We ran PET-OMat-S (machine-learned potential) on PtNi3GeSi3 (Pm) and found that its G_VRH is 59.35 GPa and its Hill Young's modulus EH is 158.1 GPa. We ran PBE on Ruddlesden–Popper LiLaTiO4 (-1.5% biaxial strain parallel to (001)) and found that its ε⊥ (normal to the (001) plane) is 2.432 %. We ran HSE06@PBE on a sheet of PbSe and found that its theoretical energy gap is 1.59 eV. When beta-HGaO2 (ε_biax = +2% in the (001) plane, all other strains zero) is calculated with r2SCAN, the average nearest-neighbor distance is 1.403 Å, the distance from gallium to the closest atom in its first coordination shell is 1.944 Å and the largest Ga–ligand distance in the first coordination shell is 2.165 Å. We ran PBEsol on KScMo2O8 (P-3m1) (at p = 1.5 GPa) and found that its average volume per atom is 16.6 Å^3/atom. When a sheet of ReSTe is calculated with r2SCAN, the average DOS within approximately ±0.2 eV of the Fermi level is 0.908 states/eV per atom. We ran PBEsol on ZrSSe (C2) (at the lattice parameters of SnSSe) (remark: doubtful: the gap is so narrow that the bands may be crossed or inverted) and found that its theoretical energy gap is 0.04 eV. Experiment gives ZrSSe (P-3m1) a band gap of 1.46 eV (single crystal, n-type, approximate). We ran PBEsol on InBP2 (P3m1) and found that its wavenumber of the lowest-lying optical phonon at the Brillouin zone centre (negative if imaginary) is 69.33 cm^-1. When Li6CuGa (P-6m2) is calculated with r2SCAN, the theoretical energy gap is 0.00 eV. We ran PBE+D3(BJ) on BiSbSe2Te (C2/m) and found that its lattice parameter a is 19.36 Å, its cell parameter along the b axis is 4.167 Å, its lattice constant c is 7.235 Å, its theoretical density is 7.067 g cm⁻³, its average nearest-neighbor distance is 2.887 Å and its lattice angle β of the conventional cell is 97.07 deg. We ran LDA on YCuCoP2 (I-4m2) (under uniaxial strain of -3% in the [001] direction) and found that its average DOS within approximately ±0.2 eV of the Fermi level is 0.348 states/eV per atom, its elastic strain energy is 7.649 meV per atom and its applied uniaxial stress (σ > 0 for tension) is -5.927 GPa. When MoSiC2 (P-4m2) (+2% biaxial strain parallel to (001)) is calculated with PBE, the average DOS within approximately ±0.2 eV of the Fermi level is 0.674 states/eV per atom, the average band velocity magnitude at EF is 3.870 10⁵ m/s and the mean in-plane stress σ∥ (positive = tensile) is 5.313 GPa. We ran PET-MAD-S 1.6 (machine-learned potential) on Na2MoO4 (Fd-3m) (-1.5% biaxial strain in the (111) plane) and found that its average volume per atom is 13.0 Å^3/atom. Experimentally, unstrained Na2MoO4 (Fd-3m) has a volume of 13.50 Å³/atom (298 K, diffraction). We ran PBE on Sb2GaAs3 (I-4m2) (on the lattice of In2GaAs3) and found that its average DOS within approximately ±0.2 eV of the Fermi level is 0.448 states/eV per atom. We ran LAK on In4Al4NP7 (Cm) and found that its theoretical lowest direct band-gap energy E_dir is 0.518 eV. We ran r2SCAN on Ba2CoMoO6 (Fm-3m) (ε_biax = +2% in the (001) plane, all other strains zero) (remark: doubtful: the cells may differ in a second way, such as a distortion that only some of them made, so their differences needn't come from the stated change) and found that its average DOS within approximately ±0.2 eV of the Fermi level is 0.312 states/eV per atom, its elastic strain energy is 0.725 meV per atom and its mean in-plane stress σ∥ (positive = tensile) is 4.619 GPa. When InPS4 (I-4) (+2% biaxial strain in the (001) plane) is calculated with PBE, the average volume per atom is 26.6 Å^3/atom. When unstrained InPS4 (I-4) is measured, the volume is 23.87 Å³/atom (diffraction). We ran SevenNet-0+D3(BJ) (machine-learned potential) on Bi3SbTe6 (Pm) (+1.5% biaxial strain parallel to (001)) and found that its average volume per atom is 33.4 Å^3/atom. We ran LDA on δ3-MoN and found that its average DOS within approximately ±0.4 eV of the Fermi level is 0.408 states/eV per atom. When PtNiTe2 (R3m) (+0.75% biaxial strain parallel to (0001)) is calculated with PBE+D3(BJ), the ε⊥ (normal to the (0001) plane) is -0.896 %. When Hf5TiN6 (P2/m) is calculated with PET-OMat-S (machine-learned potential), the bulk modulus B0 is 250 GPa. We ran RPBE on LuTaO4 (P-4m2) and found that its average volume per atom is 11.5 Å^3/atom. As measured, LuTaO4 (P2/c) has a volume of 11.92 Å³/atom (diffraction). When Cd5ZnS3Se3 (P3m1) (+0.5% biaxial strain parallel to (0001)) is calculated with PBE+D4, the average volume per atom is 26.3 Å^3/atom. We ran PBE on LiBeSb (P63/mmc) and found that its mh* (harmonic average over directions) is 0.319 m_0, its G_VRH is 25.18 GPa, its Hill Young's modulus EH is 61.96 GPa, its stiffness matrix element C11 is 143.6 GPa and its stiffness matrix element C12 is 41.71 GPa. We ran MACE-MPA-0 (machine-learned potential) on Mg2AsI (R3m) (under uniaxial strain of +1.5% in the [11-20] direction) and found that its average volume per atom is 32.3 Å^3/atom. When HfGe2SiO8 (Pm) is calculated with LDA, the theoretical lowest direct band-gap energy E_dir is 1.767 eV. When HfTiZr2Se8 (I-42m) is calculated with HSEsol (remark: doubtful: the step to a band edge, which was taken from another method's bands, may not hold here), the theoretical lowest direct band-gap energy E_dir is 0.995 eV. We ran PBEsol on Pd3Nb2Se8 (Pbam) (at 3 GPa) and found that its mh* (harmonic average over directions) is 0.586 m_0. When diamond (C) (+1% biaxial strain parallel to (111)) is calculated with PBE (remark: without LO-TO splitting), the ω_max(Γ) is 1292 cm^-1. In experiments on unstrained C (diamond, Fd-3m), the highest zone-centre phonon is 1332 cm⁻¹ (single crystal, T2g, Raman). When Sn2OF2 (C2/m) (under uniaxial strain of -2.25% in the [001] direction) is calculated with LDA (remark: doubtful), the mh* (harmonic average over directions) is 0.819 m_0. When AlN (+3.6% biaxial strain parallel to (0001)) is calculated with PBEsol (remark: without LO-TO splitting), the ω_max(Γ) is 688 cm^-1. Experimentally, AlN (F-43m) has a highest zone-centre phonon of 646 cm⁻¹ (film, infrared spectroscopic ellipsometry). When AlAg (R-3m) is calculated with PBEsol (remark: doubtful: it includes the strain energy of another functional's geometry), the structural energy difference relative to the P4/mmm form is -42.18 meV per atom.